1. WN2 (No. 166): PET-OMat-S (machine-learned potential) single-crystal elastic constant C11 340.2 GPa, single-crystal elastic constant C12 281.5 GPa, single-crystal elastic constant C13 312.0 GPa, single-crystal elastic constant C33 345.1 GPa, single-crystal elastic constant C44 103.8 GPa
2. MnIr2In4 (R-3m): DFT (PBEsol) (remark: not the ground state; without LO-TO splitting) highest optical phonon frequency at Γ 202 cm⁻¹
3. CaV2O6 (No. 12), uniaxial strain ε = -1.5% along [010]: DFT (PBEsol) (remark: doubtful) electron effective mass m* 4.24 mₑ
4. Hg3SnPb2As3Sb3 (No. 8): hybrid DFT (HSE06) theoretical electronic band gap 0.0 eV
5. CrGaF6 (No. 148): DFT (PBEsol) ρ 4.189 g/cc, average nearest-neighbour interatomic distance 1.902 Å, a-axis lattice constant 4.956 Å, unit cell dimension c 13.18 Å
6. Li2SnO3 (Cmc21): mBJ electron effective mass m* 0.65 mₑ
7. SrZnO2 (R-3m), -1% biaxial strain in the (10-10) plane: DSH theoretical min. direct gap 5.881 eV [experiment: SrZnO2 (Pnma): band gap 3.95 eV (nanostructure, optical absorption edge)]
8. ordered GaSe0.5S0.5 (No. 11): r2SCAN+D3(BJ) (remark: doubtful) isotropic Poisson ratio (VRH) 0.158
9. MnGe3SSe3 (No. 8): PET-OMat-S (machine-learned potential) (remark: not the ground state) VRH shear modulus G 10.37 GPa, VRH Young's modulus 28.38 GPa, isotropic Poisson ratio (VRH) 0.368, longitudinal sound speed in the polycrystalline material 3.135 km/s, vt (polycrystal) 1.432 km/s, ΘD (elastic) 170.9 K
10. Nb3Ga4 (No. 71): DFT (PBEsol) density of states N(E) averaged over approximately EF ± 0.2 eV 0.440 states/eV per atom, VRH shear modulus G 75.26 GPa, VRH Young's modulus 194.8 GPa, isotropic Poisson ratio (VRH) 0.294, longitudinal sound speed in the polycrystalline material 5.596 km/s, vt (polycrystal) 3.023 km/s
11. LaAlO (No. 129), ε_biax = +2% in the (001) plane, all other strains zero: DFT (r2SCAN) average nearest-neighbour interatomic distance 2.581 Å, min. Al–1NN distance 3.006 Å, d_max from Al to its first coordination shell 3.006 Å
12. O (No. 136), pressure: 4 GPa: sX-LDA net magnetic moment μ 1.0 Bohr magnetons per atom
13. Pb2RuTaO6 (No. 123), ε_biax = +2% in the (110) plane, all other strains zero: OFR2 density of states N(E) averaged over approximately EF ± 0.2 eV 0.249 states/eV per atom, spin polarization near EF -75.74 %, largest on-site spin moment 0.761 μB
14. TaW4Ru4 (I4/mmm): DFT (PBEsol) ΔHf 0.1 eV atom⁻¹
15. ferroelectric orthorhombic ZrO2, ε_biax = +3% in the (010) plane, all other strains zero: PET-MAD-S 1.6 (machine-learned potential) strain-induced change in total energy 24.19 meV per atom, direction-averaged in-plane stress σip (positive for tension) 9.671 GPa
16. Sr2Bi2O7 (No. 12), lattice parameters set to Ba2Bi2O7 values: DFT (r2SCAN) electron effective mass m* 0.50 mₑ
17. Hg2SnSTeSe (No. 63): PET-OMat-S (machine-learned potential) ΔHf -0.1 eV atom⁻¹
18. AsSb (No. 225): HSE06+D3(BJ) (remark: doubtful: it includes the strain energy of another functional's geometry) energy difference ΔE with respect to the C2/m phase 30.54 meV per atom
19. NbMoCu3Al3 (No. 25), uniaxial strain ε = -1.2% along [001]: DFT (r2SCAN) theoretical electronic band gap 0.0 eV
20. Au8In2Bi (No. 2), (100) biaxial strain, ε = +1.6%: MACE-MPA-0 (machine-learned potential) (remark: doubtful) strain-induced change in total energy 1.242 meV per atom, direction-averaged in-plane stress σip (positive for tension) 0.596 GPa
21. CdClI (P21/m), +3.6% uniaxial strain along [001], other dimensions held: DFT-LDA (remark: doubtful: it relaxed to a cell whose proportions differ from the given one's by over 8%) strain-induced change in total energy 6.662 meV per atom, longitudinal stress in uniaxial tension (+) or compression (−) 2.082 GPa
22. TiNiC2 (P4/nmm): DFT (PBEsol) (remark: without LO-TO splitting) highest optical phonon frequency at Γ 1316 cm⁻¹
23. Ba5Ga5Sn (P-6m2), +1.2% biaxial strain in the (0001) plane: DFT (r2SCAN) out-of-plane strain normal to (0001) -0.806 %
24. Y3PdIn5 (No. 189), uniaxial strain ε = +0.75% along [1-100]: HISS theoretical electronic band gap 0.0 eV
25. MnPd7 (No. 139): DFT (r2SCAN) largest on-site spin moment 4.185 μB
26. Zr4RuN4 (I4/m): DFT (r2SCAN) theoretical electronic band gap 0.0 eV
27. Zr6C (P-31m): DFT-LDA bulk modulus B 114 GPa
28. BaNa2HfSe4 (No. 121): PET-OMAD-S (machine-learned potential) softest optical mode frequency at q = 0 (negative if unstable) 34.36 cm⁻¹
29. GeAsSe (No. 52), uniaxial strain ε = +1.5% along [100]: rev-vdW-DF2 theoretical electronic band gap 1.2 eV
30. L12 FePd3, ferromagnetic order: MS1 density of states N(E) averaged over approximately EF ± 0.4 eV 0.761 states/eV per atom, spin polarization near EF -45.32 %, largest on-site spin moment 3.460 μB [experiment: FePd3 (AuCu3 type, Pm-3m): ordered moment 2.73 μB (for Fe, literature value, atomic order possibly incomplete)]
31. HfSiGe2O8 (C2/m), C2/m order with 67% unlike pairs: DFT (PBEsol) cell volume per atom 10 Å³ per atom
32. CaS2C2O6Cl6 (No. 148): r2SCAN+D3(BJ) electron effective mass m* 1.56 mₑ